## W₂SSe₃ (space group P2/m), (001) plane strained biaxially by +2%, remaining dimensions unchanged
GFN1-xTB (tight binding) results
energy relative to the unstrained structure: 9.415 meV/atom
mean in-plane stress (negative in compression): 3.953 GPa

## B2 MgTl, -0.75% (001) biaxial strain
PBEsol results
atomic volume: 23.5 Å³ per atom
measured: unstrained MgTl (Pm-3m): volume 23.88 Å³/atom (diffraction)

## Ga₂TeSe (space group P3̄m1)
MACE-MPA-0+D3(BJ) (machine-learned potential) results
E_form: -0.44 eV/atom

## CoPt2Ni (space group Cmmm), +1% biaxial strain in the (010) plane
EAM (force field) results
energy relative to the unstrained structure: 1.099 meV/atom
mean in-plane stress (negative in compression): 1.372 GPa

## LaLuTi₂O₆ (space group I4̄2m)
LDA results
remark: doubtful: it includes the strain energy of another functional's geometry
E_form: -3.55 eV/atom

## LuIn₃ (space group Pm3̄m)
r2SCAN results
remark: doubtful
⟨vF⟩: 7.552 10⁵ m/s

## silver nitrate (AgNO₃) (space group R3m)
MACE-MPA-0 (machine-learned potential) results
remark: doubtful: it relaxed to a cell whose proportions differ from the given one's by over 8%
E_form: -0.42 eV/atom
measured: AgNO3 (Pbca): formation enthalpy -123.02 kJ/mol (standard enthalpy)

## β-RuTa
SevenNet-l3i5 (machine-learned potential) results
E_form: -0.31 eV/atom

## calcium metaniobate (CaNb₂O₆) (space group P4₂/mnm), (001) plane strained biaxially by -3.6%, remaining dimensions unchanged
r2SCAN results
hole effective mass (harmonic mean over directions): 2.146 m_e
mean in-plane stress (negative in compression): -16.79 GPa

## MnFe₃Pt₂Pd₂ (space group Pmmm), +2.4% [100] uniaxial strain
PBEsol results
N(E) within ~0.2 eV of EF: 1.180 states/eV per atom
near-EF spin polarization: -37.06 %
largest atomic spin magnetic moment: 3.114 μ_B

## FeNiTe2 (space group P-3m1), -3.6% biaxial strain in the (11-20) plane, other dimensions held
SevenNet-0 (machine-learned potential) results
energy relative to the unstrained structure: 32.59 meV/atom
mean in-plane stress (negative in compression): -8.730 GPa

## PdNiSn₈ (space group C222)
MACE-MPA-0 (machine-learned potential) results
atomic volume: 24.0 Å³ per atom

## PbCdSe₂ (space group Cm)
rev-vdW-DF2 results
E_form: -0.40 eV/atom

## Zr₃Ag (space group Pm3̄m), -1.5% (001) biaxial strain
EAM (force field) results
energy relative to the unstrained structure: 2.478 meV/atom
mean in-plane stress (negative in compression): -1.285 GPa

## W₄S₃Se₅ (space group P3m1)
LDA results
atomic volume: 18.5 Å³ per atom

## CdBe₄S₅ (space group R3m)
PET-OMAD-S (machine-learned potential) results
stiffness matrix element C44: 37.30 GPa
Poisson's ratio (Hill): 0.266
speed of sound (longitudinal, polycrystalline): 6.659 km/s
transverse elastic wave velocity in the polycrystal: 3.759 km/s
Debye temperature from elastic wave velocities: 493.9 K

## B2 ScCd (space group Pm3̄m)
SevenNet-l3i5 (machine-learned potential) results
bulk modulus K: 61 GPa

## NaAg₄Cl₅ (space group C2/m), at the lattice parameters of NaAg₄Br₅
GFN1-xTB (tight binding) results
average electron effective mass: 2.97 m_e

## Co₂NiAs₃ (space group P6₃/mcm)
PBE results
E_form: -0.27 eV/atom

## Pd₉In₂Sn (space group P3̄m1), at the lattice parameters of Ag₉In₂Sn
LDA (VWN) results
remark: doubtful
N(E) within ~0.4 eV of EF: 0.663 states/eV per atom

## TlScS2 (space group P63/mmc), -1% biaxial strain in the (0001) plane
PBEsol results
strain perpendicular to the (0001) plane: 0.614 %

## PbSnSSe (space group P-6m2), at 2 GPa
rev-vdW-DF2 results
atomic volume: 32.0 Å³ per atom

## NbWS2Se2, sheet, +1.6% biaxial strain in its plane
PET-MAD-S 1.6 (machine-learned potential) results
energy relative to the unstrained structure: 6.250 meV/atom
average in-plane stress σ2D (+ tensile, − compressive): 1.913 N/m

## Hf₄Ni₇Ge₆ (space group Im3̄m), +0.8% [001] uniaxial strain
LDA results
N(E) within ~0.4 eV of EF: 0.737 states/eV per atom